DFT results

compound; space group; case; theory; remark; result; measured
silicon carbide; P4_2/mnm, #136; biaxially strained by -0.8% in the (001) plane; MACE-MPA-0 (machine-learned potential); -; volume 10.9 Å³ per atom; unstrained SiC (24-layer polytype, R3m): volume = 10.37 Å³/atom (diffraction)
Ga3AlSb2P2; Cmm2, #35; -; r2SCAN meta-GGA; -; "lowest optical phonon frequency at Γ (imaginary shown as negative) 70.96 cm-1; Tr(κ_L)/3 at room temperature 23.33 W/mK; average κ_L at room temperature (isotopically pure) 24.03 W/mK"; -
Ag2In2Se3S; C2, #5; -; DFT (PBEsol); -; "transverse sound velocity v_t of the polycrystalline aggregate 1.617 km/s; Debye temperature from elastic wave velocities 182.5 K"; -
TaNb2C2; R-3m, #166; -; vdW-DF-cx; -; average DOS within approximately ±0.2 eV of the Fermi level 0.374 states/eV per atom; -
WRu2Zn; Fm-3m; at 2.5 GPa; r2SCAN meta-GGA; -; average DOS within approximately ±0.2 eV of the Fermi level 0.119 states/eV per atom; -
Sc6As3TeSe2; C2/m, #12; -; SevenNet-0 (machine-learned potential); -; lowest optical phonon frequency at Γ (imaginary shown as negative) 64.95 cm-1; -
fluorite-type PtAl2; Fm-3m; +1.2% uniaxial strain along [111]; DFT (PBEsol); -; lowest optical phonon frequency at Γ (imaginary shown as negative) 233.1 cm-1; -
rock-salt mercuric sulfide; Fm-3m, #225; -; r2SCAN meta-GGA; -; "average DOS within approximately ±0.2 eV of the Fermi level 0.427 states/eV per atom; Fermi-surface average of v_F 5.360 10⁵ m/s"; -
Ir7In; Fm-3m; -; TM; -; average DOS within approximately ±0.2 eV of the Fermi level 0.738 states/eV per atom; -
CaCdAsH; P63mc; +0.5% uniaxial strain along [11-20]; DFT (PBEsol); without LO-TO splitting; ω_max(Γ) 1330 cm-1; -
Ga2AlNAs2; Cm; -; DFT-LDA; -; volume 17.9 Å³ per atom; -
AlIn3AsSb3; Cm, #8; -; EV93; -; CBM effective mass 0.04 mₑ; -
stannous oxide; Pmn2_1, #31; -; HISS; -; calculated direct gap E_g,dir 3.098 eV; SnO (P4/nmm): smallest direct gap = 2.27 eV
Ru2Si3; I4/mmm; on the lattice of Ru2Al3; MACE-MPA-0 (machine-learned potential); without LO-TO splitting; ω_max(Γ) 333 cm-1; -
YLi4Ag; F-43m, #216; -; HSE06 hybrid DFT; -; volume 18.9 Å³ per atom; -
Hf2TiSiO8; I-4m2, #119; at a pressure of 9 GPa; TM; -; calculated energy gap 3.98 eV; -